According to r²SCAN, Co2NiAl4 (space group Cm) has a volume of 12.2 Å³/atom.
According to GGA-PBE, zinc-blende ZnSe (space group F-43m) (+2% uniaxial strain along [111]) has a volume of 24.6 Å³/atom. Measurements on unstrained ZnSe (F-43m) find a volume of 22.76 Å³/atom (diffraction).
At the GGA-PBE level, InGaAlSb3 (space group P3m1) (-1% uniaxial strain along [1-100]) shows a volume of 32.5 Å³/atom.
At the GGA-PBEsol level, Na2VNbO6 (space group Fm-3m) shows a volume of 11.2 Å³/atom.
At the PET-OMat-S+D3(BJ) (machine-learned potential) level, In2AlSbAs2 (space group P3m1) ((0001) in-plane biaxial strain of +0.8%) shows a volume of 28.8 Å³/atom.
At the MACE-MPA-0+D3(BJ) (machine-learned potential) level, LaLuO3 (lanthanum lutetium oxide) (space group P2_1/m) shows a volume of 14.3 Å³/atom.
At the DFT-LDA level, Sn5GeSi10 (space group P2) ((100) in-plane biaxial strain of -1%) shows a volume of 23.8 Å³/atom.
According to PET-MAD-S 1.6 (machine-learned potential), HfNbAlC (space group P-3m1) (-1.5% [0001] uniaxial strain) has a volume of 15.3 Å³/atom.